Task: estimate the r2SCAN+D3(BJ) result for Sn5SSe5Te4 (P3m1, #156) (biaxial ε_∥ = +2%, (0001) plane).
Answer: lattice constant a 3.996 Å, length of lattice vector c 31.28 Å, crystallographic density D_x 5.876 g/cm^3, average nearest-neighbor distance 2.805 Å, d_min(Te–first shell) 2.907 Å and distance from tellurium to the furthest atom in its first coordination sphere 2.924 Å

Q: What does r2SCAN give for Sn4GeTe5 (R-3m)?
A: The lattice constant a is 4.444 Å, the length of lattice vector c is 54.59 Å, the crystallographic density D_x is 6.324 g/cm^3 and the average nearest-neighbor distance is 3.133 Å.

Q: What does PBEsol give for MnFePtNi (Pmmm) (+1.5% biaxial strain in the (001) plane)?
A: The lattice constant a is 3.694 Å, the b-axis length is 3.716 Å, the length of lattice vector c is 3.623 Å, the crystallographic density D_x is 12.17 g/cm^3, the average nearest-neighbor distance is 2.587 Å and the d_min(Pt–first shell) is 2.587 Å.

Task: estimate the HSE06+D3 result for TeAsI (P2_1/m, #11).
Answer: lattice constant a 7.025 Å, b-axis length 4.030 Å, length of lattice vector c 7.047 Å, crystallographic density D_x 5.487 g/cm^3 and average nearest-neighbor distance 2.800 Å

Q: What does HSE06 give for CuCd2GaS4 (I-42m, #121) (ε_[001] = -1.5%, uniaxial)?
A: The lattice constant a is 5.639 Å, the length of lattice vector c is 11.10 Å, the crystallographic density D_x is 4.577 g/cm^3, the average nearest-neighbor distance is 2.365 Å, the d_min(S–first shell) is 2.298 Å and the distance from sulfur to the furthest atom in its first coordination sphere is 2.529 Å.

In experiments on NbPd3 (I4/mmm), a = 3.895, c = 7.913 Å (D022).
Q: What does r2SCAN give for D022 NbPd3?
A: The lattice constant a is 3.905 Å, the length of lattice vector c is 8.028 Å, the crystallographic density D_x is 11.18 g/cm^3, the average nearest-neighbor distance is 2.761 Å, the d_min(Nb–first shell) is 2.761 Å and the distance from niobium to the furthest atom in its first coordination sphere is 2.800 Å.

Task: estimate the PBEsol result for PbMn2Cl6 (P-31m) (-2% uniaxial strain along [0001]).
Answer: lattice constant a 6.488 Å, length of lattice vector c 6.054 Å, crystallographic density D_x 3.986 g/cm^3, average nearest-neighbor distance 2.536 Å, d_min(Mn–first shell) 2.494 Å and distance from manganese to the furthest atom in its first coordination sphere 2.494 Å

Measurements on Sb8Te3 (R-3m) find a = 4.271, c = 63.896 Å (powder, 90 K, diffraction).
Q: What does r2SCAN+rVV10 give for Sb8Te3 (R-3m, #166)?
A: The lattice constant a is 4.323 Å, the length of lattice vector c is 64.59 Å, the crystallographic density D_x is 6.465 g/cm^3 and the average nearest-neighbor distance is 2.980 Å.

Measurements on unstrained BaZrN2 (P4/nmm) find a = 4.161, c = 8.392 Å (powder, diffraction).
Task: estimate the HSE06 result for BaZrN2 (P4/nmm, #129) (ε_[001] = -1.5%, uniaxial).
Answer: lattice constant a 4.166 Å, length of lattice vector c 8.278 Å, crystallographic density D_x 5.930 g/cm^3, average nearest-neighbor distance 2.214 Å, d_min(N–first shell) 1.975 Å and distance from nitrogen to the furthest atom in its first coordination sphere 2.206 Å

Q: What does HSE06 give for Ti2FePdSb2 (I-42d) (at 5 GPa)?
A: The lattice constant a is 5.945 Å, the length of lattice vector c is 11.73 Å, the crystallographic density D_x is 8.033 g/cm^3, the average nearest-neighbor distance is 2.525 Å, the d_min(Sb–first shell) is 2.519 Å and the distance from antimony to the furthest atom in its first coordination sphere is 3.160 Å.

Q: What does r2SCAN give for ScCrB4 (Cmmm, #65)?
A: The lattice constant a is 7.097 Å, the b-axis length is 9.118 Å, the length of lattice vector c is 3.307 Å, the crystallographic density D_x is 4.351 g/cm^3 and the average nearest-neighbor distance is 1.931 Å.

In the lab, C12H12CrO6 (R3) at ambient pressure shows a = 12.698, c = 6.858 Å (293 K, diffraction).
Q: What does r2SCAN+D3(BJ) give for C12H12CrO6 (R3) (at 1.5 GPa)?
A: The lattice constant a is 12.01 Å, the length of lattice vector c is 6.597 Å, the crystallographic density D_x is 1.839 g/cm^3, the average nearest-neighbor distance is 1.135 Å, the d_min(H–first shell) is 0.988 Å and the distance from hydrogen to the furthest atom in its first coordination sphere is 1.092 Å.

Q: What does r2SCAN+D3(BJ) give for NbNO2F6 (C2/m, #12) (pressure: 0.5 GPa) (remark: doubtful)?
A: The lattice constant a is 8.788 Å, the b-axis length is 5.929 Å, the length of lattice vector c is 4.941 Å, the average nearest-neighbor distance is 1.672 Å, the distance from fluorine to the furthest atom in its first coordination sphere is 1.910 Å and the volume change is -2.493 %.

Q: What does r2SCAN give for Zn2SnGeO6 (R3, #146)?
A: The lattice constant a is 5.153 Å, the length of lattice vector c is 13.57 Å, the crystallographic density D_x is 6.671 g/cm^3 and the average nearest-neighbor distance is 1.939 Å.

Q: What does PBEsol give for Fe3Ir2PdNi6 (Pmm2, #25) (biaxial ε_∥ = +1.2%, (001) plane)?
A: The lattice constant a is 3.630 Å, the b-axis length is 3.659 Å, the length of lattice vector c is 10.67 Å, the crystallographic density D_x is 11.84 g/cm^3, the average nearest-neighbor distance is 2.510 Å and the d_min(Ni–first shell) is 2.449 Å.

Task: estimate the HSE06 result for C3Si (Pmma, #51).
Answer: lattice constant a 2.789 Å, b-axis length 2.800 Å, length of lattice vector c 8.108 Å, crystallographic density D_x 3.363 g/cm^3, average nearest-neighbor distance 1.683 Å and d_min(C–first shell) 1.631 Å